DFT results

Calculations on Tl$_{6}$Pd in P4/mmm, tetragonal with SevenNet-l3i5 (machine-learned potential) yield a lowest q = 0 optical phonon frequency ν$_{opt}$ (minus sign if imaginary) of 15.89 cm-1. With CHGNet 0.3.0 (machine-learned potential), we obtain for hexagonal La$_{2}$O$_{2}$S (-1% uniaxial strain along [1-100]) a strain energy of 0.380 meV/atom and an axial stress under uniaxial loading (tensile positive) of -0.614 GPa. Calculations on InCo$_{2}$Ir$_{2}$Hf$_{2}$Si in P$\bar{4}$m2, tetragonal with r2SCAN yield a mean atomic volume of 15.3 Å^3/atom. With LAK, we obtain for SrSnS3 in Pm-3m a mean atomic volume of 25.4 Å^3/atom. Calculations on HSbS$_{2}$ in C2/m, monoclinic with PET-OMat-S+D3(BJ) (machine-learned potential) yield a bulk elastic modulus of 20 GPa. Calculations on MnCuSrGe$_{2}$ in C2, monoclinic with r2SCAN (remark: not the ground state) yield a magnetic moment of 0.80 μB/atom. Calculations on Mg$_{2}$SiO$_{4}$ in P$\bar{3}$m1, trigonal with HSE06 yield a threshold energy for strong absorption (10 per micrometer) of 7.813 eV, a reflectance at 589 nm of 5.187 %, a refractive index at 589 nm of 1.590, an extinction coefficient κ (λ = 589 nm) of 0.000, a refractive index at 193 nm of 1.738 and an extinction coefficient κ (λ = 193 nm) of 0.000. Experimentally, Mg2SiO4 (forsterite) has a refractive index of 1.65 (at 589 nm, mean of principal indices). With r2SCAN, we obtain for Ni$_{7}$V in Fm$\bar{3}$m, cubic (+3% biaxial strain in the (001) plane) (remark: doubtful) a magnetic moment of 0.30 μB/atom. With PBEsol, we obtain for NiSrSO$_{6}$ in P312, trigonal (-0.5% biaxial strain in the (0001) plane) a mean atomic volume of 11.3 Å^3/atom. With optB88-vdW, we obtain for Nb3AlN in Cmcm (remark: doubtful: it includes the strain energy of another functional's geometry) a heat of formation of -0.73 eV per atom. With HSE06, we obtain for Al$_{4}$CdSbAs$_{3}$Se in Pm, monoclinic a unit cell dimension a of 7.151 Å, a b-axis lattice constant of 4.127 Å, a cell parameter along the c axis of 17.18 Å, a density of 4.270 g/cc, a nearest-neighbor distance averaged over all atoms of 2.484 Å and a lattice angle β of the conventional cell of 97.95 degrees. Calculations on SnPt2SSe5 in P3m1 with HSE06+D3 (remark: doubtful) yield a calculated VBM–CBM gap of 0.59 eV. Calculations on BaLa2Nb2O9 in I4/mmm with MACE-MPA-0+D3(BJ) (machine-learned potential) yield a lowest q = 0 optical phonon frequency ν$_{opt}$ (minus sign if imaginary) of -34.56 cm-1. Calculations on Ga$_{3}$Ir$_{2}$Fe in P4/mmm, tetragonal with PET-OMat-S (machine-learned potential) yield a bulk elastic modulus of 194 GPa. Calculations on In$_{2}$CuCoNi$_{2}$ in P3m1, trigonal (+3% biaxial strain in the (0001) plane) with r2SCAN yield a N(E) within ~0.2 eV of E$_{F}$ of 0.462 states/eV per atom, a spin polarization around the Fermi energy of -11.66 % and a highest spin moment of any atom of 1.523 μ_B. With optB88-vdW, we obtain for GaAlSc$_{6}$O in P4$_{2}$/mmc, tetragonal (remark: doubtful: it includes the strain energy of another functional's geometry) an energy relative to the F$\bar{4}$3m ordering of 0.071 meV/atom. Calculations on Sn$_{3}$W$_{2}$S$_{3}$Se$_{7}$ in P3m1, trigonal with rev-vdW-DF2 yield a N(E) within ~0.4 eV of E$_{F}$ of 0.330 states/eV per atom. With r2SCAN+SOC, we obtain for Al2W2O7 in C2/m a mean atomic volume of 11.1 Å^3/atom. Calculations on ZnIrFe$_{2}$ in Cmmm, orthorhombic (spins parallel) with LDA (VWN) yield a calculated VBM–CBM gap of 0.00 eV. With HSE06, we obtain for Ta2PtSiGe in I4/m a calculated VBM–CBM gap of 0.00 eV. Calculations on GaNiW$_{6}$ in Pm$\bar{3}$, cubic with BEEF-vdW (remark: doubtful) yield an extinction coefficient κ (λ = 589 nm) of 3.623. Calculations on Bi$_{2}$AuPt in P$\bar{3}$m1, trigonal with PBEsol yield a mean atomic volume of 23.9 Å^3/atom. Calculations on tetragonal WO$_{3}$ in P4/ncc, tetragonal with PBEsol (remark: doubtful: the cell's symmetry or starting geometry may have kept it from a lower structure) yield a unit cell dimension a of 5.335 Å, a cell parameter along the c axis of 7.828 Å and a density of 6.910 g/cc. Measurements on WO3 (P4/ncc) find a = 5.288, c = 7.863 Å (diffraction). Measurements on WO3 (P21/c) find a density of 7.16 g/cm³. With r2SCAN+rVV10, we obtain for Se in R$\bar{3}$, rhombohedral (at 1.5 GPa) an electron effective mass of 0.32 mₑ.